Simulation summary

RbNa₂AuO₂ (rubidium sodium gold oxide) [Pnnm] by the RPA on the volume (on PBEsol's orbitals) → volume by the RPA 18.95 Å³ per atom; vs experimental value: volume 18.90 Å³/atom (diffraction)